DFT results

a MgS2Sc(11-20) slab [R-3m, No. 166] (9.0 Å thick film) was studied in WC, where its average DOS within approximately ±0.2 eV of the Fermi level equals 0.555 states/eV per atom. W6SeS3 [Amm2] was studied in rev-vdW-DF2, where its average DOS within approximately ±0.4 eV of the Fermi level equals 0.740 states/eV per atom. Within HSE06+D3, a two-dimensional (2D) nanosheet of BrHIY [P63mc, No. 186] (2 ML) is found to have a distance between the outermost atomic planes of 11.57 Å and an average layer spacing d_avg of 7.577 Å. Indium substituting for gallium in wurtzite-derived beta-CuGaO2 (In doping level: 25%) was studied in sX-LDA, where its calculated largest gap near EF equals 1.442 eV and its calculated gap between the highest occupied and lowest unoccupied levels equals 1.442 eV. In experiments on undoped CuGaO2 (Pna21), the band gap is 1.47 eV (powder, diffuse reflectance absorption edge). A neutral Ag vacancy (5-fold site) in Ag3As2O8 [P-1] (26-atom cell) was studied in HSE06, where its average DOS within approximately ±0.4 eV of the Fermi level equals 0.185 states/eV per atom. Gallium substituting for boron in B2Mo5P [Fmmm, No. 69] (sublattice concentration 1/8) was studied in r2SCAN, where its substitutional energy equals 2.36 eV. Within HSE06, Al3PtSi2Y3 [P-62m, No. 189] (remark: doubtful: it includes the strain energy of another functional's geometry) is found to have a formation energy from the elements of -1.00 eV/atom. a PtSbSe(010) slab [Pmn21, No. 31] (15.5 Å thick film) was studied in HSE06 (remark: doubtful: it includes the strain energy of another functional's geometry), where its E_surf equals 1.25 J/m2. AlNb2V3 [P63/mmc, No. 194] was studied in PBEsol, where its average volume per atom equals 14.8 Å3/atom. a Ge2Hf2Pt(010) slab [C2/m, No. 12] (6.1 Å thick film) was studied in PBEsol, where its E_surf equals 2.00 J/m2. AuCuIr4Zn6 [C2/m, No. 12] was studied in r2SCAN+D3(BJ), where its formation energy from the elements equals -0.23 eV/atom. Within MACE-MPA-0 (machine-learned potential), Nb2CuZn3 [P63/mmc] is found to have an average volume per atom of 14.9 Å3/atom. an AgPt4(10-11) slab [R-3m, No. 166] (9.5 Å thick film) was studied in BEEF-vdW, where its WF equals 5.50 eV. Manganese substituting for chromium in C2CrSc2 [C2/m, No. 12] (sublattice concentration 1/6) was studied in PBEsol, where its substitutional energy equals -0.28 eV. Within r2SCAN+SOC, a neutral niobium-on-hafnium antisite (site 2 of 3) in Hf3N6NbTa2 [P3m1, No. 156] (48-atom supercell, elemental reference states) (remark: doubtful: it includes the strain energy of another functional's geometry) is found to have an E_f of 1.02 eV. Within r2SCAN+rVV10, an orthorhombic CsIO4(001) slab [Pnma, No. 62] (14.4 Å thick film) is found to have a conduction band minimum below the vacuum level of 4.24 eV. A neutral yttrium-on-scandium antisite (site 1 of 4) in AlN6Sc4Y [Pm, No. 6] (24-atom supercell, elemental reference states) was studied in PET-OMat-S (machine-learned potential), where its E_f equals 1.12 eV. Within PBEsol+D3(BJ), Cs2KLi3O12Se3 [Imm2, No. 44] is found to have a calculated energy band gap of 4.19 eV. Mo5Ta6W [Immm, No. 71] was studied in EAM (force field) (remark: without LO-TO splitting), where its highest-frequency Γ mode without LO–TO splitting equals 231 cm-1. Bi3Ga5InSb3 [Pmm2, No. 25] was studied in PBEsol, where its formation energy from the elements equals -0.02 eV/atom. an Au2Nb3(110) slab [I4/mmm, No. 139] (9.5 Å thick film) was studied in PBEsol, where its WF equals 4.73 eV. Within vdW-DF2, the (101) surface of BaCo2N2 [I4/mcm] (5.0 Å film) (remark: doubtful: it includes the strain energy of another functional's geometry) is found to have an E_surf of 0.81 J/m2. Within r2SCAN+SOC, a neutral Rh vacancy in V6RhPd [Pm-3] (32-atom cell) is found to have an average DOS within approximately ±0.4 eV of the Fermi level of 1.130 states/eV per atom. Arsenic substituting for scandium in thortveitite-type O7Sc2Si2 (sublattice concentration 1/8) was studied in HSE06, where its calculated largest gap near EF equals 5.356 eV and its calculated gap between the highest occupied and lowest unoccupied levels equals 5.356 eV. Within HSE06, a neutral Pt vacancy (8-fold site) in Ca2TaPt3Ge4 [P-4m2] (30-atom cell, from the pure elements) (remark: doubtful: it includes the strain energy of another functional's geometry) is found to have an E_f of 3.15 eV. Within r2SCAN, the (100) surface of W6Ag [C2/m] (9.4 Å film) is found to have a WF of 4.05 eV. a Co2CuSc4(10-11) slab [R-3m, No. 166] (11.2 Å thick film) was studied in HSE06, where its average DOS within approximately ±0.2 eV of the Fermi level equals 0.582 states/eV per atom. HfP2Ti3 [I4mm, No. 107] was studied in r2SCAN, where its average DOS within approximately ±0.2 eV of the Fermi level equals 0.502 states/eV per atom. Within MACE-MPA-0 (machine-learned potential), Pt7Si2Zr [I4/mmm, No. 139] is found to have a lowest optical phonon frequency at Γ (imaginary shown as negative) of 64.58 cm-1. rock-salt CrN [Fm-3m, No. 225] was studied in PBEsol (remark: not the ground state), where its average DOS within approximately ±0.2 eV of the Fermi level equals 1.243 states/eV per atom, its mean carrier speed at the Fermi energy equals 2.419 10⁵ m/s, its spin polarization near the Fermi level equals 57.29 %, its maximum site-projected spin moment equals 1.849 μB, its E_MCA (positive: easy axis, negative: easy plane) equals 0.000 meV atom⁻¹ and its magnetocrystalline anisotropy constant K (K > 0 for an easy axis) equals 0.000 MJ/m³. Measurements on it find an ordered moment of 2.4 μB (for Cr, in the orthorhombic phase below the Néel point, by neutron diffraction). Within r2SCAN, the (101) surface of CaRhSb2 [P4/nmm] (7.9 Å film) is found to have an E_surf of 0.56 J/m2. A neutral tantalum-on-ruthenium antisite in Ru2TaTi3 [P4/mmm, No. 123] (24-atom supercell) was studied in HSE06, where its average DOS within approximately ±0.4 eV of the Fermi level equals 0.631 states/eV per atom.